Computed values

PdNiAuIn in Pmmm, -2% biaxial strain in the (001) plane by HSE03 -> density of states within about 0.2 eV of the Fermi energy 0.197 states/eV per atom, energy relative to the unstrained structure 8.387 meV atom⁻¹, average in-plane stress (σ$_{xx}$ + σ$_{yy}$)/2 (tensile > 0) -4.672 GPa
monoclinic HfSnS$_3$Se in Pm, lattice parameters set to TiSnS$_3$Se values by rev-vdW-DF2 -> density of states within about 0.2 eV of the Fermi energy 0.157 states/eV per atom
AuCu in I41/amd by r²SCAN+D3(BJ)-ATM -> density of states within about 0.2 eV of the Fermi energy 0.282 states/eV per atom, mean Fermi speed 10.89 10⁵ m/s
tetragonal Zr$_2$C in P4$_2$/mnm by r2SCAN -> density of states within about 0.2 eV of the Fermi energy 0.665 states/eV per atom, direction-averaged Drude plasma frequency 3.945 eV, in-plane Drude plasma frequency 3.737 eV, c-axis Drude plasma frequency 4.330 eV, product of resistivity and electron mean free path, averaged over directions 13.32 10⁻¹⁶ Ω m², ab-plane ρ × λ 14.56 10⁻¹⁶ Ω m²
tetragonal ScZrTi$_2$Bi$_2$ in I4mm by LAK -> density of states within about 0.2 eV of the Fermi energy 0.741 states/eV per atom
tetragonal KGeO$_3$ in P4mm by r²SCAN-L -> density of states within about 0.2 eV of the Fermi energy 1.103 states/eV per atom
orthorhombic Ag$_3$Sb in Pmmn, (010)-plane biaxial strain: +0.75% by r²SCAN+SOC -> density of states within about 0.2 eV of the Fermi energy 0.185 states/eV per atom, energy relative to the unstrained structure 0.676 meV atom⁻¹, average in-plane stress (σ$_{xx}$ + σ$_{yy}$)/2 (tensile > 0) 0.767 GPa
hexagonal Zr$_4$InSnN$_2$ in P-6m2 by r2SCAN -> density of states within about 0.2 eV of the Fermi energy 0.439 states/eV per atom
hexagonal Ti$_3$Co$_2$Ag$_3$ in P-62m by SG4 -> density of states within about 0.2 eV of the Fermi energy 0.637 states/eV per atom
orthorhombic Nb$_4$CN$_3$ in Cmm2 by r2SCAN -> density of states within about 0.2 eV of the Fermi energy 0.397 states/eV per atom
tetragonal VRh$_2$Pd in P4/mmm by r2SCAN (remark: doubtful: the average over energy may be far from the value at the Fermi level itself, and can even change the other way) -> density of states within about 0.2 eV of the Fermi energy 0.902 states/eV per atom
Ni2CuAl in Pmmm by HSE06 -> density of states within about 0.2 eV of the Fermi energy 0.228 states/eV per atom, mean Fermi speed 8.739 10⁵ m/s
L12 Mn3Ge in Pm-3m, -1% biaxial strain in the (001) plane by optB86b-vdW -> density of states within about 0.2 eV of the Fermi energy 1.159 states/eV per atom, mean Fermi speed 1.849 10⁵ m/s, spin polarization near E$_F$ 57.29 %, maximum local spin moment 1.698 Bohr magnetons, energy relative to the unstrained structure 0.769 meV atom⁻¹, average in-plane stress (σ$_{xx}$ + σ$_{yy}$)/2 (tensile > 0) -1.259 GPa; vs experiment: unstrained Mn3Ge (Pm-3m): ordered moment 0.87 μB (powder, for Mn, saturation magnetisation per Mn)
NiSi in P4/nmm by PBEsol -> density of states within about 0.2 eV of the Fermi energy 0.294 states/eV per atom, mean Fermi speed 5.780 10⁵ m/s
tetragonal ordered TiIn$_{0.5}$Ga$_{0.5}$ in P4/mmm, lattice parameters set to Ti$_2$InAl values by HSEsol -> density of states within about 0.2 eV of the Fermi energy 0.505 states/eV per atom, mean Fermi speed 4.290 10⁵ m/s
tetragonal MgLa$_2$ in P4/mmm by r²SCAN+D3(BJ) -> density of states within about 0.2 eV of the Fermi energy 1.166 states/eV per atom